{"compound": "tetragonal Ru₃Co₂Ni₃ intermetallic", "space_group": "P-4m2", "method": "PBEsol", "calculated band gap [eV]": 0.00}
{"compound": "monoclinic CNNb₂", "space_group": "C2/m", "system": "-3% (001) biaxial strain", "method": "PET-OMat-S (machine-learned potential)", "energy relative to the unstrained cell [meV/atom]": 39.62, "mean in-plane stress, positive in tension [GPa]": -19.59}
{"compound": "calcite-type InBO3", "space_group": "R-3c", "method": "r²SCAN+rVV10", "volume [Å³ per atom]": 10.4, "measured": "volume 10.36 Å³/atom (296 K, diffraction)"}
{"compound": "A15 Nb₃Os", "system": "+2% [001] uniaxial strain", "method": "SevenNet-l3i5 (machine-learned potential)", "energy relative to the unstrained cell [meV/atom]": 3.186, "uniaxial stress, positive in tension [GPa]": 2.949}
{"compound": "monoclinic MoS₆Se₂W₃", "space_group": "Cm", "system": "+1.6% [001] uniaxial strain", "method": "PBE+D3(BJ)", "lattice constant a [Å]": 25.14, "lattice constant b [Å]": 3.173, "lattice constant c [Å]": 5.601, "density [g/cm³]": 7.609, "mean distance to the nearest neighbour [Å]": 2.428, "shortest distance from S to its first shell of neighbours [Å]": 2.401}
{"compound": "rhombohedral S₇SeV₄", "space_group": "R3m", "method": "PBE", "remark": "doubtful", "magnetic moment [μB per atom]": 0.25}
{"compound": "trigonal Ba₃SeSi", "space_group": "P3m1", "system": "in the Sr₃SiSe lattice", "method": "HSEsol", "calculated band gap [eV]": 0.71}
{"compound": "InBN2", "space_group": "P-6m2", "method": "vdW-DF", "remark": "doubtful: it relaxed to a cell whose proportions differ from the given one's by over 8%", "volume [Å³ per atom]": 16.5}
{"compound": "hexagonal sodium osmium oxide Na₂OsO₄", "space_group": "P-62m", "method": "PBE", "calculated band gap [eV]": 0.19}
{"compound": "rhombohedral BGe₂Ta", "space_group": "R3m", "method": "r2SCAN", "density of states within about 0.2 eV of the Fermi level [states/eV per atom]": 0.275, "mean Fermi velocity [10⁵ m/s]": 8.026}
{"compound": "monoclinic N₈O₆ScSi₆Y₃", "space_group": "Cm", "system": "+0.5% [100] uniaxial strain", "method": "PBEsol", "volume [Å³ per atom]": 11.5}
{"compound": "SnSi5C2Ge4", "space_group": "Pm", "system": "-1.5% biaxial strain in the (001) plane, other dimensions held", "method": "WC", "remark": "doubtful", "density of states within about 0.4 eV of the Fermi level [states/eV per atom]": 0.203}